Calculated properties

At the hybrid DFT (HSE06) level, HgBeTe2 (space group I-42d) shows a calculated smallest direct gap of 1.83 eV and a calculated band gap with SOC of 1.54 eV. In experiments on SiO2 (P42/mnm), the optical gap is 8.75 eV (single crystal, 290 K, optical absorption threshold). According to hybrid DFT (HSE06), SiO₂ (space group C2/m, no. 12) has a calculated smallest direct gap of 7.35 eV. According to hybrid DFT (HSE06), TiGeF6 (space group Fm-3m) has a calculated smallest direct gap of 4.10 eV. According to hybrid DFT (HSE06), ThPtS₂ (space group P3m1, no. 156) has a calculated smallest direct gap of 0.53 eV and a calculated band gap with SOC of 0.45 eV.